Within r2SCAN+rVV10, Li<sub>4</sub>C<sub>3</sub> [C2/m] is found to have a formation energy of -0.09 eV/atom.

Within strained cells' levels (r2SCAN, without spin-orbit coupling), ordered SnSe<sub>0.5</sub>S<sub>0.5</sub> [Pmc2<sub>1</sub>] (temperature: 900, bands: hse06, carriers: electrons, doping: 19) is found to have an electrons' deformation potential of 2.3 eV.

CuMg<sub>4</sub>O<sub>5</sub> [P-1] was studied in r2SCAN+U+rVV10, where its density equals 4.31 g/cm³.

ordered HfSn<sub>0.25</sub>Ge<sub>0.75</sub>Te [P-42m] was studied in DFT (r2SCAN), where its resistivity at 300 K of a square wire 8 nm wide in r2SCAN equals 24.5 μΩ cm.

LiZr<sub>3</sub>TaN<sub>6</sub> [C2] (gap: HSE06, wavelength: 248, period: 100, width: 30, height: 150) was studied in PBEsol with the gap of HSE06, with independent particles, where its film's refractive index n at 248 nm equals 2.83 and its film's extinction coefficient k at 248 nm equals 1.84.

Within SCAN, Li<sub>2</sub>CaMgP<sub>2</sub> [P3m1] is found to have a formation energy of -1.02 eV/atom.

TiW<sub>3</sub>Cu [P4/nmm] was studied in r2SCAN, with independent particles, where its film's extinction coefficient k at 365 nm equals 2.95 and its film's refractive index n at 365 nm equals 3.01.

Within hybrid DFT (HSE06), Mg<sub>3</sub>In<sub>2</sub>GaAs<sub>3</sub>Se<sub>3</sub> [Pmm2] is found to have a volume of 26.6 Å³/atom.

Within DFT (r2SCAN), Ca<sub>2</sub>Cu<sub>9</sub>Zn<sub>8</sub> [R-3m] is found to have a volume of 14.5 Å³/atom.

Within DFT (r2SCAN), ScZn3 [Pm-3m] is found to have a spin polarisation of the current, negative for the minority spin of 0.00 %, a lowest plasma frequency of any direction of 6.73 eV, a highest plasma frequency of any direction of 6.73 eV, a resistivity times mean free path of 7.3 10⁻¹⁶ Ω m², a resistivity times mean free path, along the best axis of 7.3 10⁻¹⁶ Ω m² and a resistivity times mean free path, along the worst axis of 7.3 10⁻¹⁶ Ω m².

Within Boltzmann equation in PET-MAD, on a structure that the potential relaxed and DFT didn't, CuPdSe2Cl [Pnma] (temperature: 300) is found to have a mean lattice thermal conductivity at 300 K by the Boltzmann equation in a learned potential of 3.83 W/(m K), a lattice thermal conductivity in its best direction at 300 K by the Boltzmann equation in a learned potential of 4.71 W/(m K), a lattice thermal conductivity in its worst direction at 300 K by the Boltzmann equation in a learned potential of 2.24 W/(m K), a ratio of the best direction's lattice thermal conductivity to the worst's at 300 K by the Boltzmann equation in a learned potential of 2.10, a mean lattice thermal conductivity with one isotope of each element at 300 K by the Boltzmann equation in a learned potential of 3.87 W/(m K) and a mean width of the phonons, as a share of their frequency, at 300 K by the Boltzmann equation in a learned potential of 2.42 %.

AgHgBeInTe<sub>4</sub> [I-4] was studied in G₀W₀@r2SCAN (with r2SCAN's spin-orbit coupling added), where its theoretical least direct gap by G0W0 with spin-orbit coupling equals 0.86 eV and its theoretical excess of the least direct gap over the band gap by G0W0 with spin-orbit coupling equals 0.00 eV.

Within DFT (r2SCAN), CaTiO<sub>3</sub> [R3c] is found to have an electronic permittivity of 5.22, a lowest optical vibration at Γ of 107 cm⁻¹, a highest vibration at Γ, with the longitudinal shift of 832 cm⁻¹ and a mean frequency of the polar vibrations of 169 cm⁻¹. In the lab, CaTiO3 (Pnma) shows an electronic permittivity of 5.7 (single crystal, infrared reflectivity fit).

Y<sub>2</sub>Ge<sub>2</sub>O<sub>7</sub> [C2/m] was studied in r2SCAN+rVV10, where its magnetic moment equals 0.00 μB/atom.

Rb2NaBiF6 [P21/c] (element: F) was studied in r2SCAN, harmonic, where its lowest optical phonon at Γ (negative if imaginary) by r2SCAN equals 37 cm⁻¹, its highest phonon at Γ without the LO shift by r2SCAN equals 460 cm⁻¹, its lowest phonon among the waves that double the cell (negative if imaginary) by r2SCAN equals 14 cm⁻¹, its most imaginary phonon (negative, or 0 if there is none) by r2SCAN equals 0 cm⁻¹, its top of the phonon spectrum by r2SCAN equals 461 cm⁻¹ and its mean phonon frequency by r2SCAN equals 163 cm⁻¹.

Within DFT (r2SCAN), Sc<sub>2</sub>RuAl [Fm-3m] is found to have a width of the hyperbolic range of photon energy of 0.00 eV, a chroma C* of 6, a lightness L* of 74, a redness a* of -5, a yellowness b* of 2 and a least plasma energy over polarisations of 4.35 eV.